1. Hf2WMoSi8 [Cmm2, orthorhombic]: PET-OMAD-S (machine-learned potential) (remark: without LO-TO splitting) top optical phonon 367 cm⁻¹
2. ordered CdS0.75Se0.25 [P3m1, trigonal]: Stillinger-Weber (force field) (remark: without LO-TO splitting) top optical phonon 375 cm⁻¹
3. Sb2CS [R3m, rhombohedral]: DFT (PBE) (remark: without LO-TO splitting) top optical phonon 472 cm⁻¹
4. Ag3Sn [Pm-3m]: DFT (PBEsol) (remark: without LO-TO splitting) top optical phonon 150 cm⁻¹
5. ordered Zr0.5Ti0.5Cu [Amm2, orthorhombic]: PET-OMAD-S (machine-learned potential) (remark: without LO-TO splitting) top optical phonon 253 cm⁻¹
6. Ta2Zr3Al [R32, rhombohedral]: PET-OMat-S (machine-learned potential) (remark: without LO-TO splitting) top optical phonon 283 cm⁻¹
7. ordered Al0.75Ga0.25P [Cm, monoclinic], under uniaxial strain of +3.6% in the [010] direction: DFT (PBEsol) (remark: without LO-TO splitting) top optical phonon 426 cm⁻¹
8. Fe2CoMnB2 [Fmm2, orthorhombic]: MACE-MPA-0 (machine-learned potential) (remark: without LO-TO splitting) top optical phonon 521 cm⁻¹
9. YbPd2Pb2 [I4/mmm]: DFT (r2SCAN) (remark: without LO-TO splitting) top optical phonon 164 cm⁻¹
10. HfZrGe2O8 [I-4]: SevenNet-0 (machine-learned potential) (remark: without LO-TO splitting) top optical phonon 725 cm⁻¹
11. Y3AlO6 [Cm, monoclinic]: MACE-MPA-0 (machine-learned potential) (remark: without LO-TO splitting) top optical phonon 667 cm⁻¹
12. fluorite-type lutetium dihydride: DFT (r2SCAN) (remark: without LO-TO splitting) top optical phonon 1225 cm⁻¹ [experiment: highest zone-centre phonon 1200 cm⁻¹ (powder, Raman spectroscopy)]
13. NaCuS [P4/nmm, tetragonal], ε_biax = +1% in the (001) plane: DFT-LDA (remark: without LO-TO splitting) top optical phonon 281 cm⁻¹
14. ordered W0.5Mo0.5 [Cmmm, orthorhombic], ε_biax = -1% in the (100) plane: PET-OMat-S (machine-learned potential) (remark: without LO-TO splitting) top optical phonon 251 cm⁻¹
15. WMoS2Se2 [P3m1, trigonal]: r²SCAN+rVV10 (remark: without LO-TO splitting) top optical phonon 443 cm⁻¹
16. ordered Zn0.5Cd0.5Te [P-4m2, tetragonal]: DFT-LDA (remark: without LO-TO splitting) top optical phonon 179 cm⁻¹
17. rock-salt hafnium monocarbide: DFT (r2SCAN) (remark: without LO-TO splitting) top optical phonon 423 cm⁻¹
18. ScPb2BiO6 [Fm-3m, cubic]: DFT (PBE) (remark: without LO-TO splitting) top optical phonon 707 cm⁻¹
19. CuAl [Fd-3m, cubic]: DFT-LDA (remark: without LO-TO splitting) top optical phonon 342 cm⁻¹
20. ordered W0.5Mo0.5Te2, free-standing 2D crystal, biaxial in-plane strain ε = -1.6%: PET-OMat-S (machine-learned potential) (remark: without LO-TO splitting) top optical phonon 283 cm⁻¹
21. ZrS2 [P42/nmc]: DFT (PBEsol) (remark: without LO-TO splitting) top optical phonon 369 cm⁻¹ [experiment: ZrS2 (P-3m1): highest zone-centre phonon 335 cm⁻¹ (Raman at room temperature)]
22. Al2AsP [P3m1], +3% biaxial strain in the (10-10) plane: GFN1-xTB (tight binding) (remark: without LO-TO splitting) top optical phonon 367 cm⁻¹
23. rock-salt potassium chloride [Fm-3m, cubic]: PBEsol+D3 (remark: without LO-TO splitting) top optical phonon 139 cm⁻¹ [experiment: highest zone-centre phonon 145.4 cm⁻¹]
24. RbAgO [P4/nmm, tetragonal], in the RbKO lattice: DFT (PBEsol) (remark: without LO-TO splitting) top optical phonon 580 cm⁻¹
25. TaSiC2 [P63mc, hexagonal]: DFT (PBEsol) (remark: without LO-TO splitting) top optical phonon 727 cm⁻¹
26. Ga3In2P5 [R3m]: PET-OMAD-S (machine-learned potential) (remark: without LO-TO splitting) top optical phonon 371 cm⁻¹
27. NaCl-type sodium hydride, +1% biaxial (001) strain at constant perpendicular cell length: DFT (PBEsol) (remark: without LO-TO splitting) top optical phonon 525 cm⁻¹ [experiment: unstrained NaH (Fm-3m): highest zone-centre phonon 500.3 cm⁻¹ (powder, zone-centre TO phonon)]
28. fluorite-type CoSi2 [Fm-3m], -0.5% uniaxial strain along [111]: DFT-LDA (remark: without LO-TO splitting) top optical phonon 357 cm⁻¹
29. InGaAlP3 [P3m1, trigonal]: DFT (PBEsol) (remark: without LO-TO splitting) top optical phonon 435 cm⁻¹
30. TiSi5N8 [F-43m, cubic]: DFT (PBEsol) (remark: without LO-TO splitting) top optical phonon 983 cm⁻¹
31. CdI2-type hafnium disulphide: DFT-LDA (remark: without LO-TO splitting) top optical phonon 340 cm⁻¹ [experiment: highest zone-centre phonon 338 cm⁻¹ (Raman at room temperature)]
32. TiN [Fm-3m], on the lattice of TiC: MACE-MPA-0 (machine-learned potential) (remark: without LO-TO splitting) top optical phonon 385 cm⁻¹